Computed values

orthorhombic TbHoIn2O6 (#26) by r2SCAN -> volume 12.9 Å³/atom
rhombohedral Mn7(As3O6)2(OH)8 (#148) by r2SCAN+U+rVV10 -> volume 13.3 Å³/atom
monoclinic Ca2RuNbO6 (#14) by r2SCAN -> volume 11.8 Å³/atom
monoclinic LiB4N4 (#12) by r2SCAN+rVV10 -> volume 9.1 Å³/atom
orthorhombic LiHoGe2Te4 (#55) by r2SCAN+rVV10 -> volume 28.0 Å³/atom
cubic Al16GeSb15 (#217) by revTPSS -> volume 29.5 Å³/atom
hexagonal CsBC8 (#194) by r2SCAN -> volume 15.3 Å³/atom
luzonite-type In0.75Ga0.25As (#215) by HSE06 -> volume 27.0 Å³/atom
orthorhombic SnSeS (#31) by r2SCAN -> volume 26.2 Å³/atom
hexagonal RhPtAs (#189) by r2SCAN -> volume 15.0 Å³/atom
orthorhombic LiCl·H2O (#51) by r2SCAN+rVV10 -> volume 10.9 Å³/atom [experimental value: LiH2ClO (Cmcm): volume 11.26 Å³/atom (173 K, diffraction)]
trigonal RbKHf6Ti9C12O6 (#149) by r2SCAN -> volume 12.3 Å³/atom
rhombohedral Th3AsN3 (#148) by r2SCAN -> volume 21.8 Å³/atom
SrGe(PO4)2 (C2/m) by r2SCANh -> volume 12.1 Å³/atom [experimental value: SrGe(PO4)2 (C2/c): volume 12.17 Å³/atom (293 K, diffraction)]
orthorhombic La2Cu2Pb (#65) by r2SCAN -> volume 24.9 Å³/atom
Ru2B (P63/mmc) by r2SCAN -> volume 11.3 Å³/atom
hexagonal CuBe3AlO5 (#186) by r2SCAN+U -> volume 8.0 Å³/atom
Bi5Ir3Mo12O48 (P1) by r2SCAN -> volume 18.9 Å³/atom
orthorhombic ordered Na0.5Li0.5B6C (#74) by r2SCAN -> volume 7.2 Å³/atom
tetragonal Mn2Ni4GaSn (#123) by r2SCAN -> volume 12.8 Å³/atom
orthorhombic Hf2ZrO6 (#60) by HSE06 -> volume 12.3 Å³/atom
tetragonal stannous sulfate (SnSO4) (#141) by HSE06 -> volume 14.5 Å³/atom [experimental value: SnSO4 (Pnma): volume 13.87 Å³/atom (diffraction)]
triclinic V11S16 (#2) by r2SCAN -> volume 17.1 Å³/atom
hexagonal Sc3V2Si3 (#193) by r2SCAN -> volume 16.6 Å³/atom
CsCl-type IrGa (#221) by r2SCAN -> volume 13.9 Å³/atom [experimental value: volume 13.55 Å³/atom (diffraction)]
monoclinic W4MoCrZn6Al12 (#6) by r2SCAN+rVV10 -> volume 14.3 Å³/atom
monoclinic KCa4Hg2TlC16 (#12) by r2SCAN+rVV10 -> volume 15.9 Å³/atom
monoclinic Sr24AgSi7O8 (#6) by r2SCAN+rVV10 -> volume 25.5 Å³/atom
triclinic Al16Hf7PO39N (#1) by r2SCAN0 -> volume 10.9 Å³/atom
orthorhombic TaGaB (#63) by r2SCAN -> volume 12.5 Å³/atom
triclinic Mg5(HAsO4)2(AsO4)2·10H2O (#2) by HSE06 -> volume 9.3 Å³/atom
Sr24UW7N32 (P1), no spin by r2SCANh -> volume 18.7 Å³/atom